{"formula": "KNbO3", "sg": "Amm2", "case": "neutral O vacancy (5-fold site), 30-atom cell", "xc": "r2SCAN", "remark": "doubtful: the moment doesn't fit the electron count, so bands are partly filled on this k-mesh", "theoretical widest gap near the Fermi level [eV]": 1.986, "theoretical gap between filled and empty levels [eV]": 0.000}
{"formula": "HfSiC2", "sg": "R3m", "case": "(11-20) surface, 9.8 Å film", "xc": "HSE06@PBE", "electron affinity [eV]": 2.63}
{"formula": "NiAgAl2", "sg": "R-3m", "case": "(11-20) surface, 5.6 Å film", "xc": "r2SCAN+rVV10", "density of states within about 0.2 eV of the Fermi level [states/eV per atom]": 0.528}
{"formula": "wurtzite cadmium sulfide", "sg": "P63mc", "case": "(10-10) surface plane, 10.7 Å film", "expt.": "bulk CdS (P63mc): band gap = 2.4 eV (bulk)", "xc": "GLLB-SC", "theoretical band gap [eV]": 2.86}
{"formula": "WAu3", "sg": "Fm-3m", "xc": "RPBE", "remark": "doubtful: the cell and its end members may not have kept one structure", "energy of mixing from Au and W in the Im-3m structure [meV/atom]": 553.9}
{"formula": "rock-salt SrTe", "sg": "Fm-3m", "xc": "PBEsol", "static dielectric constant": 11.5}
{"formula": "α-hafnium nitride bromide", "case": "two-dimensional structure, 1 layer", "xc": "PBE+D3(BJ)", "mean distance to the nearest neighbour [Å]": 2.334, "height between the outermost atoms [Å]": 5.900, "lattice constant a [Å]": 3.561, "lattice constant b [Å]": 4.114}
{"formula": "Pt2SSe4TeTi", "case": "two-dimensional structure", "xc": "HSE06", "ionization potential [eV]": 5.21}
{"formula": "rhombohedral AlIn3O6", "sg": "R3", "case": "neutral missing In atom (site 2 of 3), 40-atom cell", "xc": "LDA", "net spin moment of the cell [μB]": 2.999, "largest spin moment on one atom [μB]": 0.314}
{"formula": "Al2H2O3S", "case": "neutral missing Al atom (4-fold site) in a sheet, 32-atom cell, from the pure elements", "xc": "vdW-DF-C09", "remark": "doubtful: it includes the strain energy of another functional's geometry", "formation energy [eV]": 6.66}
{"formula": "orthorhombic hafnium titanate", "sg": "Pmmm", "expt.": "HfTiO4 (orthorhombic alpha-PbO2 type, disordered, Pbcn): formation enthalpy = -2034 kJ/mol, or -3.513 eV/atom (powder, 298 K, oxide-melt solution calorimetry with tabulated oxide enthalpies)", "xc": "r2SCAN", "formation energy [eV/atom]": -3.58}
{"formula": "orthorhombic AlBi2In3Sb2", "sg": "Fmm2", "xc": "MACE-MPA-0 (machine-learned potential)", "remark": "doubtful: it includes the strain energy of another functional's geometry", "energy of mixing from In2SbBi and Al2SbBi in the P4mm structure [meV/atom]": 25.10}
{"formula": "Si2CGe", "sg": "P3m1", "case": "neutral Ge vacancy (site 2 of 3), 36-atom cell, from the pure elements", "xc": "PBE", "remark": "doubtful", "formation energy [eV]": -0.45}
{"formula": "Cd3SSe2", "sg": "P-3m1", "case": "neutral Se-on-S antisite, 24-atom cell, from the pure elements", "xc": "PBE", "remark": "doubtful: it includes the strain energy of another functional's geometry", "formation energy [eV]": 0.19}
{"formula": "RuNiAl2", "sg": "P4/mmm", "xc": "r2SCAN", "density of states within about 0.2 eV of the Fermi level [states/eV per atom]": 0.325, "mean Fermi velocity [10⁵ m/s]": 5.579}
{"formula": "HfO2", "case": "(001) film, about 10 Å thick", "xc": "PBEsol", "lattice constant a [Å]": 3.987, "lattice constant b [Å]": 3.987, "mean distance to the nearest neighbour [Å]": 2.053, "height between the outermost atoms [Å]": 8.772}
{"formula": "triclinic Mo2N6WZr3", "sg": "P1", "case": "neutral W on the Mo site (site 2 of 2), 36-atom cell", "xc": "r2SCAN", "mean outward shift of the defect site's first shell of neighbours [Å]": -0.026, "largest shift of a host atom [Å]": 0.033}
{"formula": "Li2ClBr", "sg": "P3m1", "xc": "PBEsol", "volume [Å³/atom]": 22.3}
{"formula": "hexagonal CoPd", "sg": "P63/mmc", "case": "(10-10) surface plane, 4.6 Å film", "xc": "MACE-MPA-0 (machine-learned potential)", "surface energy [J/m2]": 1.50}
{"formula": "tetragonal Ge2N4Sn", "sg": "I-42d", "xc": "PBEsol", "formation energy [eV/atom]": 0.02}
{"formula": "Ge3Si3N8", "sg": "P-6", "case": "O substituting for N (next to 3 Si), 1 in 16", "xc": "SCAN", "theoretical widest gap near the Fermi level [eV]": 3.093, "theoretical gap between filled and empty levels [eV]": 0.000}
{"formula": "ruthenium", "case": "thin film exposing the (111) face, about 13 Å thick, with Rh for the outermost Ru", "xc": "PBEsol", "density of states within about 0.2 eV of the Fermi level [states/eV per atom]": 1.136}
{"formula": "alpha-manganese telluride", "sg": "P63/mmc", "case": "(10-10) surface plane, 14.6 Å film", "xc": "PBE", "remark": "not the ground state", "density of states within about 0.2 eV of the Fermi level [states/eV per atom]": 0.619, "spin polarisation near the Fermi level [%]": 9.20, "largest spin moment on one atom [μB]": 3.881}
{"formula": "orthorhombic O4Sn3Zn", "sg": "Amm2", "case": "two-dimensional structure, 1 layer", "xc": "PBE+D3(BJ)", "remark": "doubtful", "electron affinity [eV]": 2.73}
{"formula": "YB2C2", "sg": "P4/mbm", "case": "Sr substituting for Y, 1 in 8", "xc": "r2SCAN", "remark": "doubtful: it includes the strain energy of another functional's geometry", "substitution energy [eV]": 0.98}
{"formula": "cubic CoMoTa2", "sg": "Fm-3m", "case": "(110) surface plane, 6.7 Å film", "xc": "rev-vdW-DF2", "density of states within about 0.2 eV of the Fermi level [states/eV per atom]": 1.019, "spin polarisation near the Fermi level [%]": -1.00, "largest spin moment on one atom [μB]": 0.989}
{"formula": "rhombohedral zinc silicon nitride", "sg": "R3m", "xc": "PBE", "remark": "doubtful", "mean electronic relative permittivity": 6.301}
{"formula": "tetragonal Ag2Sc", "sg": "I4/mmm", "case": "(110) surface plane, 12.6 Å film", "xc": "r2SCAN", "density of states within about 0.2 eV of the Fermi level [states/eV per atom]": 0.611}
{"formula": "Ruddlesden–Popper O7Sr3Ti2", "sg": "I4/mmm", "case": "N substituting for O (site 3 of 3), 7.14% N", "xc": "PBE", "net spin moment of the cell [μB]": 1, "largest spin moment on one atom [μB]": 0.555}
{"formula": "trigonal AlAs3GaIn", "sg": "P3m1", "case": "(11-20) surface plane, 8.1 Å film", "xc": "HSE06@PBE", "ionization potential [eV]": 5.46}
{"formula": "tetragonal lithium thiophosphate", "sg": "I-42m", "case": "(100) surface plane, 5.5 Å film", "xc": "r2SCAN+rVV10", "theoretical band gap [eV]": 3.09}
{"formula": "rhombohedral AlO6ScY2", "sg": "R-3", "xc": "MACE-MPA-0 (machine-learned potential)", "lowest optical phonon at the zone centre (negative if imaginary) [cm⁻¹]": 114.7}